Computed values

monoclinic Ba₂Ni₂Cu [Cm] by r2SCAN => magnetic moment 0.0 μB/atom
tetragonal Ba₅Pd₄S [P4₂/mmc] by PBEsol => magnetic moment 0.0 μB/atom
Co2Al3 [I4/mmm] by r2SCAN => bulk modulus 161 GPa
BaNiO3 [P63cm] by LDA => volume 13 Å³/atom [lab value: BaNiO3 (P63mc): volume 13.20 Å³/atom (diffraction)]
rhombohedral Ca₂P [R3̄m] by r2SCAN => density 1.81 g/cm³, energy above competing phases 107 meV/atom, cohesive energy 3.54 eV/atom, states at Fermi level 0.31 per eV per atom
Cs2GeTe3 [P-1] by HSE06 => formation energy -0.8 eV/atom
orthorhombic Hf₃O₃N₂ [Cmcm] by r2SCANh => calculated band gap 4.5 eV
CdScTe [P4/nmm] by r2SCAN+rVV10 => spin polarisation of the current, negative for the minority spin 0.00 %, root-mean-square Fermi velocity 5.07 10⁵ m/s, lowest plasma frequency of any direction 3.81 eV, resistivity times mean free path 14.4 10⁻¹⁶ Ω m², resistivity times mean free path, along the best axis 13.7 10⁻¹⁶ Ω m², resistivity times mean free path, along the worst axis 16.1 10⁻¹⁶ Ω m²
rhombohedral Ba₂BiNbO₆ [R3̄] by HSE06 => calculated least direct gap 3.20 eV, density 7.14 g/cm³, energy above competing phases 39 meV/atom [lab value: Ba2BiNbO6 (double perovskite, R-3): smallest direct gap 3.24 eV (film, UV-vis transmission and reflection)]
ScAl3 [I4/mmm] by r2SCAN => formation energy -0.4 eV/atom [lab value: ScAl3 (L12 ordered cubic, Pm-3m): formation enthalpy -174 kJ/mol (300 K)]
triclinic Ga₅Al₅BiSb₇As₂(201̄) [P1] by r2SCAN => surface energy 0.6 J/m2
hexagonal Hf₂B₂C(101̄2) [P6₃/mmc] by r2SCAN => surface energy 2.9 J/m2
rhombohedral ordered In₀.₅Ga₀.₅F₃ [R3̄], gap: HSE06 by the Bethe-Salpeter equation (on r2SCAN's bands, from HSE06's gap) => photon energy of the first bright exciton (counted from HSE06's gap) 5.90 eV
Ba2GeS4 [Pnma] by r2SCAN => magnetic moment 0.0 μB/atom
cubic ordered Ga₀.₂₅Al₀.₇₅As [P4̄3m], temperature: 300 by HSE06 => lattice thermal conductivity in its best direction at 300 K by the Boltzmann equation in HSE06 49.11 W/(m K), mean lattice thermal conductivity with one isotope of each element at 300 K by the Boltzmann equation in HSE06 49.83 W/(m K), share of the heat-carrying phonons' scattering that is by four-phonon collisions at 300 K by the Boltzmann equation in HSE06 11.1 %, free path beyond which half of the heat is carried at 300 K by the Boltzmann equation in HSE06 363.6 nm, lattice thermal conductivity along a at 300 K by the Boltzmann equation in HSE06 49.11 W/(m K), lattice thermal conductivity along b at 300 K by the Boltzmann equation in HSE06 49.11 W/(m K)
tetragonal CaLaPt(210) [P4/mmm] by r2SCAN => work function 2.8 eV
ZrNbCN [P4/mmm], spin-orbit: if heavy by anisotropic Eliashberg theory in r2SCAN => superconducting temperature by anisotropic Eliashberg theory in r2SCAN, with any correction for spin-orbit coupling 16.3 K
orthorhombic TiNb₂SbTe₆ [Fmm2] by r2SCAN+rVV10 => volume 24 Å³/atom
triclinic KBaPb₂Hf₂TiTaS₁₂ [P1] by Meep, on r2SCAN with the gap of HSE06 => wire-grid extinction ratio at 248 nm 27.8 dB, wire-grid transmittance at 248 nm 44 %
rhombohedral Ba₄Pt₁₁In [R3̄m] by r2SCAN => formation energy -0.7 eV/atom
monoclinic B₃ON₂F [Cm] by r2SCAN+rVV10 => volume 10 Å³/atom
monoclinic ordered ZnSb₁.₅As₀.₅ [P2₁/c], temperature: 600, bands: hse06, carriers: holes, doping: 19 by r2SCAN's bands fitted to HSE06's (with spin-orbit coupling) => band gap of the bands used, in HSE06 with spin-orbit coupling 0.83 eV
trigonal Rb₃Au₃Zn₄ [P3̄m1] by the bands' velocities (r2SCAN, with PBEsol's spin-orbit correction) => plasma energy in r2SCAN, with any correction for spin-orbit coupling 4.41 eV
monoclinic SrY₂Te₄ [P2/m] by r2SCAN+rVV10 => bulk modulus 35 GPa